Calculations on FeC6Si2N6 (space group P-3m1) with SOGGA11 yield a calculated band gap of 3.20 eV.
Calculations on WMo₃S₆Se₂ (space group Imm2, orthorhombic) (+3.6% shear strain between [001] and [100]) with GFN1-xTB (tight binding) (remark: doubtful: it relaxed to a cell whose proportions differ from the given one's by over 8%) yield an effective mass of electrons of 0.83 m_0.
With LAK, we obtain for Mg₂ZnSe₂Te (space group Cmc2₁, orthorhombic) (remark: doubtful: it includes the strain energy of another functional's geometry) a formation energy from the elements of -1.11 eV per atom.
With AM05, we obtain for CdGaSiN₃ (space group Cc, monoclinic) (remark: doubtful: it includes the strain energy of another functional's geometry) a formation energy from the elements of -0.70 eV per atom.
Calculations on Ti₂Pt₈Zn₃InGa₂ (space group I4/mmm, tetragonal) with r²SCAN+rVV10 yield a DOS near E_F (about ±0.4 eV) of 0.341 states/eV per atom.
With LAK, we obtain for Mg₂Pb₃S₃Se₂ (space group Imm2, orthorhombic) (+2% biaxial strain in the (001) plane) a hole effective mass (harmonic mean over directions) of 0.309 m_0.
With r²SCAN+D3(BJ), we obtain for Sn₂ZrSe₄Te₂ (space group P3̄m1, trigonal) a formation energy from the elements of -0.68 eV per atom.
With r²SCAN+rVV10, we obtain for C10H14FeN4O12 (space group P-1) (at 4 GPa) (remark: without LO-TO splitting) a highest Γ-point phonon frequency of 3610 cm^-1.
With r2SCAN meta-GGA, we obtain for ZrNiGe (space group P4/nmm, tetragonal) (at 10 GPa) a DOS near E_F (about ±0.2 eV) of 0.464 states/eV per atom.
With RPA@r²SCAN, we obtain for CdSe (space group P6₃/mmc, hexagonal) (started as NiAs type) a formation energy from the elements of -0.61 eV per atom. Experiment gives CdSe (P63mc) a formation enthalpy of -144.4 kJ/mol (298 K, third-law analysis of optical vapour pressures and published emf data).
Calculations on YAlO₂S (space group P4mm, tetragonal) (-1.2% biaxial strain in the (001) plane) with HSE06 hybrid DFT yield a threshold energy for strong absorption (10 per micrometer) of 5.597 eV, a R(589 nm) of 12.11 %, a 589 nm refractive index of 2.067, an Im(ñ) at 589 nm of 0.000, a 193 nm refractive index of 2.822 and an Im(ñ) at 193 nm of 0.426.
Calculations on Cu₂Al₃ (space group P3̄m1, trigonal) (-0.8% biaxial strain in the (10-10) plane) with PET-OMat-S (machine-learned potential) yield a mean atomic volume of 14.8 Å³/atom.